{"compound": "YAsS", "space_group": "Pnma, no. 62", "system": "sulfur-site selenium, sublattice concentration 1/16", "method": "r²SCAN", "unit-cell edge length a [Å]": 17.05, "length of lattice vector b [Å]": 3.815, "unit cell dimension c [Å]": 3.854, "mean dopant–neighbour distance over the 5 closest atoms [Å]": 2.859, "per-atom volume change ΔV/V0 [%]": 0.440}
{"compound": "CaLa3Te4", "space_group": "P63/mmc", "system": "Se substituting for Te (next to 3 Ca and 3 La), 12.5% Se", "method": "r²SCAN", "unit-cell edge length a [Å]": 4.481, "unit cell dimension c [Å]": 30.61, "mean dopant–neighbour distance over the 6 closest atoms [Å]": 3.097, "per-atom volume change ΔV/V0 [%]": -2.321}
{"compound": "ordered LaCd₀.₅Zn₀.₅AsO", "space_group": "P-4m2, no. 115", "method": "r²SCAN", "unit-cell edge length a [Å]": 4.164, "unit cell dimension c [Å]": 9.213}
{"compound": "Pb₂Pd", "system": "film with its surfaces parallel to the (100) planes, thickness ≈ 14 Å", "method": "GGA-PBEsol", "unit-cell edge length a [Å]": 5.816, "length of lattice vector b [Å]": 6.875, "average distance from each atom to its closest neighbor [Å]": 2.837, "z_max − z_min of the atomic positions [Å]": 12.52}
{"compound": "PbHfO₃ (lead hafnate)", "space_group": "Ima2, no. 46", "method": "HSE", "unit-cell edge length a [Å]": 5.506, "length of lattice vector b [Å]": 9.874, "unit cell dimension c [Å]": 5.532, "density [g/cm³]": 9.579, "average distance from each atom to its closest neighbor [Å]": 2.112, "mean Pb–neighbor distance (6 nearest neighbors) [Å]": 2.556}
{"compound": "NbTiGe", "space_group": "P4/nmm, no. 129", "system": "titanium-site magnesium, sublattice concentration 1/8", "method": "r²SCAN", "unit-cell edge length a [Å]": 3.668, "unit cell dimension c [Å]": 7.330, "mean dopant–neighbour distance over the 8 closest atoms [Å]": 2.648, "per-atom volume change ΔV/V0 [%]": 0.588}
{"compound": "GaV₂C MAX phase", "system": "carbon-site sulfur, sublattice concentration 1/8", "method": "r²SCAN", "unit-cell edge length a [Å]": 2.962, "unit cell dimension c [Å]": 12.76, "mean dopant–neighbour distance over the 6 closest atoms [Å]": 2.163, "per-atom volume change ΔV/V0 [%]": 2.898}
{"compound": "Fe₆BSi₂", "space_group": "P31m, no. 157", "method": "r²SCAN", "unit-cell edge length a [Å]": 6.158, "unit cell dimension c [Å]": 2.930}
{"compound": "Pt₃Mg₂Si", "space_group": "R-3m, no. 166", "system": "magnesium-site lead, sublattice concentration 1/8", "method": "r²SCAN", "unit-cell edge length a [Å]": 5.458, "unit cell dimension c [Å]": 11.41, "mean dopant–neighbour distance over the 16 closest atoms [Å]": 3.152, "per-atom volume change ΔV/V0 [%]": 2.099}
{"compound": "antiperovskite InTi₃N", "system": "nitrogen-site phosphorus, sublattice concentration 1/8", "method": "r²SCAN", "unit-cell edge length a [Å]": 4.231, "mean dopant–neighbour distance over the 6 closest atoms [Å]": 2.279, "per-atom volume change ΔV/V0 [%]": 3.612}
{"compound": "Sc2Te3", "space_group": "P-1", "system": "Bi substituting for Te (site 1 of 6), 1 in 24", "method": "r²SCAN", "unit-cell edge length a [Å]": 7.166, "length of lattice vector b [Å]": 7.175, "unit cell dimension c [Å]": 13.83, "mean dopant–neighbour distance over the 4 closest atoms [Å]": 2.963, "per-atom volume change ΔV/V0 [%]": -0.249}
{"compound": "Li2MnF5", "space_group": "C2/c", "method": "GGA-PBEsol", "unit-cell edge length a [Å]": 10.00, "length of lattice vector b [Å]": 4.947, "unit cell dimension c [Å]": 7.408, "measured": "a = 10.016, b = 4.948, c = 7.408 Å (on the paper's own axes)"}
{"compound": "ordered Hg₀.₅Zn₀.₅Se", "space_group": "Pmn2₁, no. 31", "method": "HSE", "unit-cell edge length a [Å]": 4.184, "length of lattice vector b [Å]": 8.405, "unit cell dimension c [Å]": 5.934}
{"compound": "Bi₂SnPd₆", "space_group": "Cm, no. 8", "system": "tin-site aluminum, sublattice concentration 1/4", "method": "r²SCAN", "unit-cell edge length a [Å]": 5.704, "length of lattice vector b [Å]": 5.704, "unit cell dimension c [Å]": 10.97, "mean dopant–neighbour distance over the 12 closest atoms [Å]": 2.774, "per-atom volume change ΔV/V0 [%]": -0.894}
{"compound": "FeCaBa₂O₆", "space_group": "Fm-3m, no. 225", "method": "r²SCAN", "unit-cell edge length a [Å]": 8.226}
{"compound": "In4Ga4SeTe7", "space_group": "Pm", "method": "r2SCAN+D3(BJ)", "unit-cell edge length a [Å]": 7.178, "length of lattice vector b [Å]": 4.153, "unit cell dimension c [Å]": 17.42}
{"compound": "Rh2O3(II)-type alumina", "system": "oxygen-site phosphorus (site 1 of 2), sublattice concentration 1/24", "method": "HSE", "unit-cell edge length a [Å]": 6.958, "length of lattice vector b [Å]": 4.881, "unit cell dimension c [Å]": 5.214, "mean dopant–neighbour distance over the 4 closest atoms [Å]": 2.203, "per-atom volume change ΔV/V0 [%]": 7.013}
{"compound": "Ti2TaCo8Al", "space_group": "Pmm2", "system": "Zr substituting for Ti (next to 2 Al, 12 Co and 2 Ti), 1 in 4", "method": "r²SCAN", "remark": "doubtful", "unit-cell edge length a [Å]": 4.739, "length of lattice vector b [Å]": 4.742, "unit cell dimension c [Å]": 6.705, "mean dopant–neighbour distance over the 16 closest atoms [Å]": 2.843, "per-atom volume change ΔV/V0 [%]": 1.612}
{"compound": "MgCd3S3Se", "space_group": "P1", "method": "HSE", "unit-cell edge length a [Å]": 4.169, "length of lattice vector b [Å]": 7.207, "unit cell dimension c [Å]": 7.232}
{"compound": "SnGeSi₄", "space_group": "Pm, no. 6", "system": "silicon-site phosphorus (site 4 of 8), sublattice concentration 1/16", "method": "r²SCAN", "unit-cell edge length a [Å]": 6.949, "length of lattice vector b [Å]": 4.007, "unit cell dimension c [Å]": 9.776, "mean dopant–neighbour distance over the 4 closest atoms [Å]": 2.483, "per-atom volume change ΔV/V0 [%]": -0.379}
{"compound": "Cu₄Ba₂GeSb₃", "space_group": "C222, no. 21", "system": "antimony-site lead (4-fold site), sublattice concentration 1/9", "method": "r²SCAN", "unit-cell edge length a [Å]": 6.489, "length of lattice vector b [Å]": 6.509, "unit cell dimension c [Å]": 10.79, "mean dopant–neighbour distance over the 4 closest atoms [Å]": 2.711, "per-atom volume change ΔV/V0 [%]": 0.479}
{"compound": "AuAsS", "space_group": "Pca2₁, no. 29", "method": "HSE06+D3", "unit-cell edge length a [Å]": 8.043, "length of lattice vector b [Å]": 5.800, "unit cell dimension c [Å]": 5.638, "density [g/cm³]": 7.676, "average distance from each atom to its closest neighbor [Å]": 2.306, "mean S–neighbor distance (3 nearest neighbors) [Å]": 2.364}
{"compound": "TiSi3C4", "space_group": "P3m1", "system": "V substituting for Ti (site 1 of 2), 25% V", "method": "r²SCAN", "unit-cell edge length a [Å]": 3.120, "unit cell dimension c [Å]": 20.69, "mean dopant–neighbour distance over the 4 closest atoms [Å]": 1.943, "per-atom volume change ΔV/V0 [%]": -0.803}
{"compound": "Ti4MoRu3", "space_group": "P4/mmm", "system": "Hf substituting for Ti (next to 8 Ru), 1 in 16", "method": "r²SCAN", "unit-cell edge length a [Å]": 3.088, "unit cell dimension c [Å]": 12.50, "mean dopant–neighbour distance over the 8 closest atoms [Å]": 2.706, "per-atom volume change ΔV/V0 [%]": 1.091}